DFT results

- Na2FCl in #123: DFT-PBEsol V/N 17.9 Å³/atom
- cubic perovskite CaSnO3 in Pm-3m, at 10 GPa: PW91 V/N 12.5 Å³/atom [measured: CaSnO3 (Pm-3m) at ambient pressure: volume 10.97 Å³/atom (diffraction)]
- La2IrCuSb4 in P-4m2: DFT-PBE V/N 25.6 Å³/atom
- MoGeSi in #107: DFT-PBE V/N 14.5 Å³/atom
- W3MoSe8 in #25, +1.2% uniaxial strain along [010]: PBE+D3(BJ) V/N 20.0 Å³/atom
- Ge2STe in Cm: DFT-PBE V/N 24.8 Å³/atom
- GeCr2O4 in I212121: PBE+U V/N 12.3 Å³/atom
- W3NbS4Se4 in P-6m2: PBE+D3(BJ) V/N 18.9 Å³/atom